Simulation summary

- Cd5STe4 (Imm2): HSE volume 33.1 Å³ per atom
- ScCu2In3 (P6/mmm): HSE density of states within about 0.2 eV of the Fermi level 0.311 states/eV per atom, shear modulus (Hill average) 34.49 GPa, Young's modulus (Hill average) 89.76 GPa, elastic constant C11 112.8 GPa, elastic constant C12 58.58 GPa, elastic constant C13 48.66 GPa
- ScGaAl (Pmma): PET-MAD-S 1.6 (machine-learned potential) (remark: without LO-TO splitting) highest zone-center phonon 419 cm⁻¹
- monoclinic Br4 Ge1 K2 (C2/m), (001) in-plane biaxial strain of +0.5%: r2SCAN+D3(BJ) calculated band gap 2.60 eV
- rhombohedral ordered CdSe0.8Te0.2 (R3m): SevenNet-0 (machine-learned potential) elastic constant C44 10.33 GPa, Poisson's ratio (Hill average) 0.371, longitudinal speed of sound in a polycrystal 3.267 km/s, transverse speed of sound in a polycrystal 1.479 km/s, elastic Debye temperature 157.8 K
- tetragonal Al1 Mg1 Pt2 (P4/mmm): GGA-PBEsol elastic Debye temperature 320.3 K
- cubic lithium nitride (Pm-3m): GGA-PBEsol lowest optical phonon at the zone centre (negative if imaginary) 251.1 cm⁻¹
- Ga2S2Se (Imm2): GGA-PBEsol formation energy -0.63 eV per atom
- tetragonal Ba1 Li4 Pt2 (I4/mmm), in the BaPt2Au4 lattice: HSE calculated band gap 0.00 eV
- CaPdRuSi2 (I-4m2): HSE bulk modulus 129 GPa
- NaAlSe2S (Cm): HSEsol volume 23.3 Å³ per atom
- monoclinic Au1 Cs1 Mg1 S1 Se1 (C2/m): PBE0 calculated band gap 3.77 eV
- trigonal C3 Ge4 Si1 (P3m1): LDA (remark: doubtful: it includes the strain energy of another functional's geometry) formation energy 0.38 eV per atom
- Pb3SnSe2Te2 (R3m): GGA-PBEsol formation energy -0.43 eV per atom
- trigonal Al7 Cu2 (P-31m), in the Ag2Al7 lattice: HSE calculated band gap 0.00 eV
- cubic Al1 Cl6 Cs2 Li1 (Fm-3m): LDA mean electronic relative permittivity 3.064, long-wavelength refractive index (mean over directions) 1.750, birefringence (extraordinary less ordinary index) 0.000
- hexagonal Ba3 Na3 P2 Sb1 (P-62m): r2SCAN+D3(BJ) volume 30.0 Å³ per atom
- wurtzite ZnO (P63mc): HSE calculated smallest direct gap 2.512 eV; vs experiment: band gap 3.2 eV (300 K)
- TiFeIrGa (F-43m): AM05 density of states within about 0.4 eV of the Fermi level 0.352 states/eV per atom
- hexagonal C1 Hf1 Te1 Zr1 (P-6m2): GGA-PBEsol density of states within about 0.2 eV of the Fermi level 0.224 states/eV per atom, shear modulus (Hill average) 104.4 GPa, Young's modulus (Hill average) 254.9 GPa, elastic constant C11 268.7 GPa, elastic constant C12 79.43 GPa, elastic constant C13 96.26 GPa
- Sc2InAl3N6 (P3m1): HSE calculated band gap 2.40 eV
- tetragonal Be4 Pb1 S1 Se4 (I-4m2): GGA-PBEsol calculated smallest direct gap 0.815 eV
- rhombohedral Ba3 Lu4 O9 (R32): GGA-PBEsol calculated band gap 3.15 eV; vs experiment: Ba3 Lu4 O9 (R3): band gap 5.64 eV (powder, diffuse reflectance)
- tetragonal Au1 Ga1 Ni2 (P4/mmm), (001) plane strained biaxially by +2.4%, remaining dimensions unchanged: r2SCAN-L density of states within about 0.2 eV of the Fermi level 0.453 states/eV per atom, mean Fermi velocity 2.273 10⁵ m/s, energy relative to the unstrained cell 14.26 meV/atom, mean in-plane stress, positive in tension 7.318 GPa